Task: estimate the r2SCAN+D3(BJ) result for NbMo2SSe5 (Cm).
Answer: mean atomic volume 20.4 Å3/atom

Task: estimate the DFT-PBEsol result for LaY5As6 (C2/m).
Answer: mean atomic volume 24.5 Å3/atom

Q: What does DFT-r2SCAN give for Ag2Al2TeSe3 (Fmm2)?
A: The mean atomic volume is 25.9 Å3/atom.

Task: estimate the DFT-r2SCAN result for Cr8N (P42/mnm).
Answer: mean atomic volume 10.8 Å3/atom

Q: What does DFT-r2SCAN give for MgRh4ZnGa2 (P4/mmm)?
A: The mean atomic volume is 13.7 Å3/atom.

Q: What does SevenNet-l3i5 (machine-learned potential) give for In2Ga2STe3 (R3m)?
A: The mean atomic volume is 26.8 Å3/atom.

Task: estimate the MACE-MPA-0 (machine-learned potential) result for LaNi2In (R-3m).
Answer: mean atomic volume 20.6 Å3/atom

Experiment gives HfSi2 (Cmcm) a volume of 16.23 Å³/atom (diffraction).
Q: What does DFT-PBEsol give for HfSi2 (P21/m)?
A: The mean atomic volume is 15.9 Å3/atom.

Task: estimate the DFT-PBEsol result for Ir8Pt (I4/mmm).
Answer: mean atomic volume 14.2 Å3/atom

Task: estimate the DFT-PBEsol result for V3C (Pmmn).
Answer: mean atomic volume 11.3 Å3/atom

Q: What does PET-OMat-S (machine-learned potential) give for Y6PSb5 (C2/m)?
A: The mean atomic volume is 28.6 Å3/atom.

Q: What does r2SCAN+SOC give for Sc6AsS5 (C2/m)?
A: The mean atomic volume is 18.2 Å3/atom.